Simulation summary

| Crystal | Symmetry | Case | lab value | Theory | Remark | Result |
|---|---|---|---|---|---|---|
| Pb4SnS3Se2 | I4mm | +1% uniaxial strain along [100] | - | r²SCAN | doubtful: the gap is so narrow that the bands may be crossed or inverted | theoretical E$_{g}$ (direct) 0.215 eV |
| ordered Si$_{0.25}$Ge$_{0.75}$O$_{2}$ | No. 5 | uniaxial [010] strain of +1% | - | r²SCAN | - | cell volume per atom 14.6 A^3/atom |
| Zn3S2Se | P3m1 | - | - | GLLB-SC | - | m$_{e}$* 0.17 mₑ |
| Ga$_{3}$AlP$_{2}$Sb$_{2}$ | No. 42 | - | - | PET-OMat-S (machine-learned potential) | - | bulk modulus K 57 GPa |
| B2Nb2SO7 | Cm | - | - | PBEsol | - | unit cell dimension a 8.623 angstrom; lattice constant b 6.259 angstrom; c 5.602 angstrom; theoretical density 4.865 g/cm3; mean nearest-neighbor separation 1.599 angstrom; lattice parameter β (conventional cell) 127.5 deg |
| ordered PbS$_{0.5}$Se$_{0.5}$ | - | isolated sheet | - | r²SCAN | - | theoretical band gap 1.88 eV |
| L12 TiPd$_{3}$ | - | - | volume 13.94 Å³/atom (diffraction) | SevenNet-l3i5 (machine-learned potential) | - | cell volume per atom 15.2 A^3/atom |
| Cr$_{3}$Mn$_{3}$Ni$_{16}$Si$_{7}$ | No. 1 | - | - | PBE | - | magnetic moment 0.02 μB per atom |
| Pb$_{2}$SnTiO$_{6}$ | No. 225 | - | - | PBE | - | m$_{e}$* 0.29 mₑ |
| Ti$_{5}$RuAlC$_{3}$ | No. 160 | - | - | LDA | - | unit cell dimension a 2.995 angstrom; c 46.69 angstrom; theoretical density 5.539 g/cm3; mean nearest-neighbor separation 2.205 angstrom; shortest Al–neighbor distance in the first coordination shell 2.832 angstrom; maximum distance from Al to its first-shell neighbors 2.995 angstrom |
| tetragonal BaTiO$_{3}$ | - | biaxial ε$_{∥}$ = +2%, (001) plane | - | PBE | - | strain component in the direction normal to (001) -2.991 % |
| Nb$_{2}$Mo$_{2}$S$_{5}$Se$_{3}$ | - | isolated sheet, strained +1% along both in-plane axes | - | GFN1-xTB (tight binding) | - | electronic density of states near the Fermi level (within about 0.2 eV) 0.869 states/eV per atom; elastic strain energy 1.973 meV/atom; mean in-plane 2D stress (positive = tensile) 0.778 N/m |
| h-BN | P63/mmc | - | band gap 6.0 eV (hexagonal) | HSE06 | - | theoretical band gap 4.80 eV |
| ZrTi3Te4P2 | - | sheet, +1.5% biaxial strain in its plane | - | PET-OMat-S (machine-learned potential) | - | elastic strain energy 4.031 meV/atom; mean in-plane 2D stress (positive = tensile) 1.765 N/m |
| Bi$_{5}$SbSeTe$_{8}$ | - | isolated sheet, ε$_{xx}$ = +1.5%, other strain components zero, x ∥ shortest lattice vector | - | PBEsol | - | E$_{vac}$ − E$_{CBM}$ 4.65 eV |
| LaMnRuSi$_{2}$ | No. 119 | uniaxial [100] strain of +3% | - | PBEsol | - | electronic density of states near the Fermi level (within about 0.2 eV) 0.549 states/eV per atom; spin polarization near the Fermi level -14.76 %; max. atomic spin moment m$_{s}$ 2.418 μ_B; elastic strain energy 7.568 meV/atom; uniaxial stress (+ tensile, − compressive) 4.701 GPa |
| tetragonal WO$_{3}$ | No. 129 | biaxial ε$_{∥}$ = -2%, (001) plane | unstrained WO3 (P4/nmm): volume 13.83 Å³/atom (diffraction) | LDA | - | cell volume per atom 13.3 A^3/atom |
| theta-Ni2Si | P63/mmc | at 10 GPa | - | r²SCAN | - | electronic density of states near the Fermi level (within about 0.2 eV) 0.510 states/eV per atom |
| SnSi$_{2}$C$_{3}$ | No. 119 | biaxial ε$_{∥}$ = -2.4%, (001) plane | - | LDA | - | elastic strain energy 16.64 meV/atom; average of the two in-plane principal stresses (tension taken as positive) -9.843 GPa |
| zinc blende MgSe | - | - | band gap 4.05 eV (zinc blende, 300 K) | LDA (VWN) | - | theoretical band gap 2.55 eV |
| Au$_{2}$CuSn | No. 25 | - | - | r2SCAN+rVV10 | - | electronic density of states near the Fermi level (within about 0.2 eV) 0.269 states/eV per atom |
| MnFe2PdAs8 | P2/m | - | - | PBE | - | ΔH$_{f}$ -0.25 eV atom⁻¹ |
| HfSi$_{4}$CGe$_{4}$ | No. 160 | at a pressure of 7.5 GPa | - | LAK | - | theoretical band gap 0.00 eV |
| hexagonal diamond Si | - | - | Si (diamond, Fd-3m): bulk modulus 98 GPa | LDA | - | bulk modulus K 94 GPa |
| RuO$_{2}$ | No. 136 | - | - | PBEsol | - | lowest optical phonon frequency at Γ (imaginary shown as negative) 179.9 1/cm |
| Ca$_{6}$SnBiN$_{2}$ | No. 225 | - | - | LDA | - | cell volume per atom 22.1 A^3/atom |
| Pd$_{2}$Ag$_{7}$Cu$_{3}$Sn$_{4}$ | No. 6 | uniaxial [001] strain of -1.2% | - | PBEsol | doubtful | elastic strain energy 0.893 meV/atom |
| SrBaHfTiO$_{6}$ | No. 123 | - | - | PBEsol | - | m$_{e}$* 0.64 mₑ |
| ordered In$_{0.5}$Al$_{0.5}$N | No. 33 | under uniaxial strain of +2% in the [010] direction, other dimensions fixed | - | r²SCAN | - | m$_{e}$* 0.21 mₑ |
| ZnSiN$_{2}$ | No. 156 | - | - | SCAN | - | orientationally averaged effective hole mass (harmonic average) 0.670 mₑ |
| NiAl | No. 166 | at the lattice parameters of NiPt | - | PW91 | - | electronic density of states near the Fermi level (within about 0.2 eV) 0.758 states/eV per atom; average v$_{F}$ 3.945 10⁵ m/s |
| BaPbNb$_{2}$O$_{6}$ | No. 139 | - | - | PBE | - | theoretical band gap 0.00 eV |